Computed values

[r²SCAN+D4] BiSbTe₃, 2D form, -1.5% biaxial strain in its plane: calculated band gap = 1.14 eV
[r²SCAN] Al4P3Sb (Cm): shortest Sb–X distance (X in the first shell) = 2.581 Å, maximum first-shell bond length around antimony = 2.630 Å
[GW (G₀W₀@PBE)] HfO2 (P42/nmc), +1% uniaxial strain along [001]: calculated band gap = 6.17 eV; vs experiment: unstrained HfO2 (phase not stated): band gap = 5.6 eV
[SevenNet-0 (machine-learned potential)] P₄TlY₃Zn (P-43m, cubic), -0.8% uniaxial strain along [111]: energy relative to the unstrained structure = 0.064 meV atom⁻¹, σ_uniaxial (tensile > 0) = -0.100 GPa
[HSE] As2FeAlSe6 (R3m): calculated band gap = 0.00 eV
[HSE06@PBE] O₄SiSn (C2, monoclinic), +1.6% uniaxial strain along [010]: calculated band gap = 4.82 eV
[GFN1-xTB (tight binding)] gray tin (elemental tin): volume = 34.4 Å³ per atom; vs experiment: volume = 34.19 Å³/atom (diffraction)
[GGA-PBE] thortveitite-type magnesium diarsenate (C2/m, monoclinic), +2% uniaxial strain along [100], other dimensions held: electron effective mass = 0.39 m_0
[LDA] GaInO₃ (R32, rhombohedral): volume = 11.0 Å³ per atom; vs experiment: GaInO3 (P63/mmc): volume = 11.42 Å³/atom (diffraction)
[MACE-MPA-0 (machine-learned potential)] Ti3Co3SiGe2 (P-62c): polycrystalline shear modulus in the Voigt-Reuss-Hill approximation = 73.48 GPa, E_VRH = 194.3 GPa, max. Γ phonon freq. (computed cell) = 410.7 cm^-1, energy per atom referenced to the P-6 atomic arrangement = -2.764 meV atom⁻¹
[LDA] MgO₃Zn₂ (Cmc2₁, orthorhombic), +1.5% shear strain between [010] and [100]: directional harmonic mean hole mass ⟨1/m_h*⟩⁻¹ = 0.881 m_0, energy relative to the unstrained structure = 0.330 meV atom⁻¹, τ = 0.617 GPa
[LDA] GePd₄Si₃ (Pm, monoclinic): calculated density = 8.289 g cm⁻³, average nearest-neighbor distance = 2.420 Å, lattice parameter a = 5.549 Å, unit-cell edge length b = 3.470 Å, lattice constant c = 6.061 Å, ∠(a, c) of the conventional cell = 90.01 degrees
[GGA-PBE] AlCu₂GaO₄ (P-3m1, trigonal): polycrystalline shear modulus in the Voigt-Reuss-Hill approximation = 67.89 GPa, E_VRH = 178.3 GPa, elastic stiffness c11 = 250.3 GPa, elastic stiffness c12 = 77.15 GPa, elastic stiffness c13 = 88.26 GPa
[GGA-PBE] tungsten(IV) sulfide (Fd-3m, cubic): DOS within ~0.4 eV of E_F = 0.518 states/eV per atom
[GGA-PBE] Ba₃O₉TaTi₂ (P4/mmm, tetragonal), +3% uniaxial strain along [110], other dimensions held: energy relative to the unstrained structure = 10.39 meV atom⁻¹, σ_uniaxial (tensile > 0) = 8.274 GPa
[LDA] GaTa (Cmmm, orthorhombic), -3% uniaxial strain along [010] (remark: doubtful): energy relative to the unstrained structure = 6.757 meV atom⁻¹
[GGA-PBEsol] As₂LiO₇Sc (C2, monoclinic), +2.4% uniaxial strain along [100], other dimensions held: directional harmonic mean hole mass ⟨1/m_h*⟩⁻¹ = 3.617 m_0, energy relative to the unstrained structure = 2.370 meV atom⁻¹, σ_uniaxial (tensile > 0) = 2.902 GPa
[LAK] Ba₂O₆SnTi (P4/mmm, tetragonal): calculated band gap = 2.88 eV
[GGA-PBEsol] gamma-CuTi (P4/nmm, tetragonal), +1.5% uniaxial strain along [110]: DOS within ~0.2 eV of E_F = 0.602 states/eV per atom, average Fermi velocity = 3.864 10⁵ m/s, energy relative to the unstrained structure = 1.480 meV atom⁻¹
[rev-vdW-DF2] SeTeW (P-6m2, hexagonal): volume = 22.9 Å³ per atom
[GGA-PBE] O₆PbSrTiZr (Pmm2, orthorhombic), -1.5% uniaxial strain along [001]: maximum first-shell bond length around zirconium = 2.211 Å, mean lateral strain ε_lat = 0.348 %
[HSE] Al₃C₃Lu (P6₃/mmc, hexagonal): calculated E_g^dir = 2.022 eV
[r²SCAN] AuLa (Cmcm, orthorhombic): DOS within ~0.2 eV of E_F = 0.682 states/eV per atom, average Fermi velocity = 4.751 10⁵ m/s
[rev-vdW-DF2] In4AlP5 (R3m), on the lattice of In4AlAs5 (remark: doubtful: the gap is so narrow that the bands may be crossed or inverted): calculated E_g^dir = 0.031 eV; vs experiment: Al0.2In0.8P (P63mc): band gap = 1.8 eV (nanostructure, 300 K, broad cathodoluminescence peak assigned to the shell)